Compound & Symmetry & System & Functional & Remark & Result & measured \\
\hline
chalcopyrite ZnSnAs$_2$ & - & - & rVV10 & - & V/N 26.7 Å3/atom & volume = 25.04 Å³/atom (diffraction) \\
cubic double perovskite Ba$_2$ZnWO$_6$ & - & - & PBE0 & - & ΔH$_f$ -2.52 eV atom⁻¹ & - \\
Mg3Sb2 & P-3m1 & - & vdW-DF-cx & - & lattice constant a 4.563 Å; c 7.226 Å & a = 4.573, c = 7.229 Å (D5_2) \\
hematite (Fe$_2$O$_3$) & - & - & MS2 & - & rigidity modulus μ of the isotropic aggregate 131 GPa; aggregate Young's modulus 336 GPa; isotropic Poisson's ratio 0.278; stiffness matrix element C11 408 GPa; stiffness matrix element C12 175 GPa; stiffness matrix element C13 178 GPa & shear modulus = 95.2 GPa (hematite), Young's modulus = 228 GPa (298 K), Poisson's ratio = 0.28 (hematite), C11 = 355.9 GPa (single crystal, 298 K, ultrasonic) \\
Ba$_2$In$_2$Se$_5$ & No. 61 & - & HSEsol & - & ΔH$_f$ -1.46 eV atom⁻¹ & - \\
MgAl$_2$O$_4$ spinel & - & - & HSE06 & - & rigidity modulus μ of the isotropic aggregate 107 GPa; aggregate Young's modulus 273 GPa; isotropic Poisson's ratio 0.275; stiffness matrix element C11 284 GPa; stiffness matrix element C12 161 GPa; stiffness matrix element C13 161 GPa & shear modulus = 104 GPa (spinel, ceramic, hot-pressed, theoretically dense), Young's modulus = 273 GPa (ceramic), Poisson's ratio = 0.27 (spinel, 293 K), C11 = 279 GPa (cubic, single crystal), C12 = 153 GPa (cubic, single crystal) \\
C14 Laves phase HfMn$_2$ & - & - & BLYP & - & spin magnetic moment of Hf 0.02 Bohr magnetons; spin magnetic moment of Mn 1.36 Bohr magnetons & - \\
MnI$_2$ & No. 164 & - & optB86b-vdW & - & lattice constant a 4.095 Å; c 6.765 Å & a = 4.146 Å (hexagonal) \\
marcasite-type FeSe$_2$ & - & - & PBE+D3 & - & ΔH$_f$ -0.45 eV atom⁻¹ & formation enthalpy = -108.7 kJ/mol (powder, 298.15 K, assessed thermochemical data) \\
halite (NaCl) & - & - & revPBE & - & rigidity modulus μ of the isotropic aggregate 12.4 GPa; aggregate Young's modulus 30.7 GPa; isotropic Poisson's ratio 0.240; stiffness matrix element C11 37.0 GPa; stiffness matrix element C12 10.9 GPa; stiffness matrix element C13 10.9 GPa & shear modulus = 14.4 GPa (halite, 298 K, Voigt-Reuss-Hill average), Young's modulus = 40 GPa (rock salt), Poisson's ratio = 0.26 (single crystal, 300 K, isotropic average of handbook single-crystal elastic constants), C11 = 49 GPa (rock salt), C12 = 12.8 GPa (cubic, single crystal, 298 K, adiabatic) \\
Nd$_3$Ni$_{13}$B$_2$ & No. 191 & - & vdW-DF-cx & 4f moments left out & net magnetization 0.06 Bohr magnetons per atom & Nd3Ni13B2 (phase not stated): saturation moment per atom = 0.381 μB (4.2 K, at 9 T) \\
Gd(NO3)(OH)2 & P21 & - & PBE0 & - & ΔH$_f$ -1.53 eV atom⁻¹ & - \\
TiBe$_{12}$ & No. 139 & - & PBEsol & - & rigidity modulus μ of the isotropic aggregate 138 GPa; aggregate Young's modulus 305 GPa; isotropic Poisson's ratio 0.105; stiffness matrix element C11 361 GPa; stiffness matrix element C12 -2.0 GPa; stiffness matrix element C13 35.5 GPa & shear modulus = 127 GPa (ceramic, ultrasonic velocity), Young's modulus = 294.9 GPa (polycrystal, nanoindentation), Poisson's ratio = 0.099 (D2b) \\
ErCl3 & C2/m & - & HSEsol & 4f levels left out & calculated smallest direct band-gap energy E$_g$,dir 6.52 eV & - \\
Ni2P & P-62m & - & r2SCAN-L & - & lattice constant a 5.862 Å; c 3.374 Å & a = 5.864, c = 3.385 Å (hP9) \\
A15 Nb$_3$Al & No. 223 & - & HSEsol & - & net magnetization 0.00 Bohr magnetons per atom & - \\
NaLiHSiB$_3$O$_8$ & No. 14 & - & r2SCAN+rVV10 & - & rigidity modulus μ of the isotropic aggregate 38.3 GPa; aggregate Young's modulus 94.8 GPa; isotropic Poisson's ratio 0.239; stiffness matrix element C11 129 GPa; stiffness matrix element C12 31.2 GPa; stiffness matrix element C13 13.4 GPa & - \\
Li$_2$SO$_4$·H$_2$O & No. 4 & - & AM05 & - & V/N 10.7 Å3/atom & volume = 10.33 Å³/atom (diffraction) \\
scheelite-type CaMoO$_4$ & No. 88 & r2SCAN-optimized structure & LC-ωPBE & - & calculated electronic band gap 10.46 eV & band gap = 4.5 eV (tetragonal scheelite, single crystal, optical absorption) \\
hcp Tb & No. 194 & - & RPBE & - & K$_0$ 36 GPa & bulk modulus = 38.7 GPa (α, close-packed hexagonal, 300 K) \\
AsSeI & No. 14 & - & PBE0 & it relaxed far from the starting structure & calculated electronic band gap 3.27 eV & - \\
AgI & F-43m & - & HSEsol & - & static k value 6.2 & static permittivity = 7 (zinc blende) \\
LiN3 & C2/m & - & r2SCAN+rVV10 & - & stiffness matrix element C33 157 GPa; stiffness matrix element C44 4.8 GPa; stiffness matrix element C66 24.9 GPa & - \\
Sr$_3$Cu$_2$Sc$_2$O$_5$S$_2$ & No. 139 & - & AM05 & - & V/N 15.0 Å3/atom & volume = 15.42 Å³/atom (diffraction) \\